Simulation summary

Q: What does EAM (force field) give for Pt in R3̄m, #166?
A: The ΔE vs. FCC is 8.54 meV atom⁻¹.

Task: estimate the DFT (PBEsol) result for ZrNbCN in Pmma, #51.
Answer: volume per atom 11.4 Å3/atom

Q: What does DFT (r2SCAN) give for Sc₃AlN₄ in I4/mmm, #139 (at 2.5 GPa)?
A: The lattice parameter a is 4.423 angstrom, the unit-cell edge length c is 8.715 angstrom, the density is 4.245 g/cm^3, the mean nearest-neighbour (NN) spacing is 2.144 angstrom, the minimum first-shell coordination distance d_min of N is 2.075 angstrom and the largest N–ligand distance in the first coordination shell is 2.282 angstrom.

Task: estimate the mBJ result for BeHg₃S₄ in I4̄2m, #121.
Answer: reciprocal of the direction-averaged inverse hole effective mass 0.409 mₑ

Task: estimate the PBEsol+D3(BJ) result for CaCu₄Sn in F4̄3m, #216.
Answer: volume per atom 14.5 Å3/atom

Task: estimate the DFT (PBEsol) result for Rb₂Li₂PbO₄ in C2/m, #12.
Answer: conduction-band effective mass 0.41 mₑ

Q: What does PET-OMat-S (machine-learned potential) give for LuScO₃ in P2₁/m, #11 (remark: without LO-TO splitting)?
A: The maximum zone-center phonon frequency (no LO-TO splitting) is 587 1/cm.

Q: What does DFT (r2SCAN) give for In₃BAs₄ in Pmm2, #25?
A: The lowest Γ-point phonon frequency excluding acoustic modes (imaginary reported as negative) is 45.99 1/cm.

Q: What does DFT (LDA) give for RbScSnBr₆ in P312, #149 (remark: doubtful: it includes the strain energy of another functional's geometry)?
A: The formation energy from the elements is -1.68 eV atom⁻¹.

Task: estimate the DFT (r2SCAN) result for In₂Al₃As₃Bi₂ in R3m, #160 (on the lattice of In2Al3As3Sb2).
Answer: mean nearest-neighbour (NN) spacing 2.565 angstrom and mean distance between the bismuth site and the 4 closest atoms 2.750 angstrom

Task: estimate the DFT (r2SCAN) result for Ba2LaNbO6 in C2/m.
Answer: static dielectric constant ε_0 47.5
Experimentally, it has a static permittivity of 45 (Hakki-Coleman resonator).

Task: estimate the DFT (r2SCAN) result for Hg₂Zn₃Se₄Te in R3m, #160 (+0.5% biaxial strain in the (0001) plane).
Answer: lowest Γ-point phonon frequency excluding acoustic modes (imaginary reported as negative) 17.14 1/cm

Q: What does DFT (PBEsol) give for FrOsF₆ in R3̄m, #166 (remark: without LO-TO splitting)?
A: The maximum zone-center phonon frequency (no LO-TO splitting) is 663 1/cm.

Q: What does DFT (LDA) give for Y₂IrAuC in P4/mmm, #123?
A: The computed band gap is 0.00 eV.

Task: estimate the LDA (VWN) result for HfZrS₂Te₂ in P3̄m1, #164 (+1.5% biaxial strain in the (0001) plane).
Answer: density of states within about 0.2 eV of the Fermi energy 0.322 states/eV per atom

Q: What does DFT (r2SCAN) give for WRuCo₂ in P4/mmm, #123 (remark: without LO-TO splitting)?
A: The maximum zone-center phonon frequency (no LO-TO splitting) is 259 1/cm.

Task: estimate the DFT (r2SCAN) result for InAlPAs in Pmm2, #25.
Answer: lattice parameter a 4.071 angstrom, lattice parameter b 4.098 angstrom, unit-cell edge length c 5.792 angstrom, density 4.257 g/cm^3, mean nearest-neighbour (NN) spacing 2.455 angstrom and minimum first-shell coordination distance d_min of P 2.403 angstrom

Task: estimate the mTASK result for ZrPt₂Se₄Te₂ in P3̄m1, #164.
Answer: density of states within about 0.2 eV of the Fermi energy 0.175 states/eV per atom

Q: What does HISS give for Fr5CuO2Te in P4/mmm (-3% biaxial strain in the (110) plane)?
A: The computed lowest direct bandgap is 2.009 eV.

Task: estimate the DFT (r2SCAN) result for YPd in Cmcm, #63 (remark: without LO-TO splitting).
Answer: maximum zone-center phonon frequency (no LO-TO splitting) 168 1/cm

Q: What does PET-OMat-S (machine-learned potential) give for Nb₃CuRh₂ in C2/m, #12?
A: The B_0 is 197 GPa.

Q: What does TM give for MgAuGaSe₃ in Cm, #8 (on the lattice of MgAgGaSe3)?
A: The computed band gap is 0.00 eV.

Task: estimate the DFT (LDA) result for SrO₂ in Pa3̄, #205.
Answer: volume per atom 15.0 Å3/atom
In experiments on SrO2 (I4/mmm), the volume is 13.76 Å³/atom (diffraction).

Q: What does DFT (PBEsol) give for Ga₃AlN₄ in P4̄3m, #215 (+2.4% biaxial strain in the (001) plane) (remark: without LO-TO splitting)?
A: The maximum zone-center phonon frequency (no LO-TO splitting) is 678 1/cm.

Task: estimate the optPBE-vdW result for 1T-NbSe₂ in P3̄m1, #164 (-0.75% uniaxial strain along [1-100]) (remark: without LO-TO splitting).
Answer: maximum zone-center phonon frequency (no LO-TO splitting) 296 1/cm

Task: estimate the DFT (PBEsol) result for Zn3CdSSe2Te in P1 (+0.8% uniaxial strain along [001]).
Answer: energy difference ΔE with respect to the unstrained lattice 0.319 meV atom⁻¹ and tension-positive uniaxial stress 0.532 GPa

Task: estimate the PET-OMat-S+D3(BJ) (machine-learned potential) result for BClBrI in P2₁/m, #11 (at 1 GPa).
Answer: lowest Γ-point phonon frequency excluding acoustic modes (imaginary reported as negative) 33.82 1/cm

Task: estimate the optB86b-vdW result for Sr₂CuO₄ in I4/mmm, #139 (at 4 GPa).
Answer: density of states within about 0.2 eV of the Fermi energy 0.594 states/eV per atom

Task: estimate the PBEsol+SOC result for VIrPd in P6₃/mmc, #194.
Answer: density of states within about 0.2 eV of the Fermi energy 1.172 states/eV per atom

Q: What does hybrid DFT (HSE06) give for InSiCN in P3m1, #156?
A: The formation energy from the elements is -0.10 eV atom⁻¹.

Task: estimate the revPBE0 result for RbSbO₂ in C2/c, #15.
Answer: computed band gap 3.98 eV

Task: estimate the r²SCAN+rVV10 result for ScPt₅P in P4/mmm, #123.
Answer: volume per atom 15.5 Å3/atom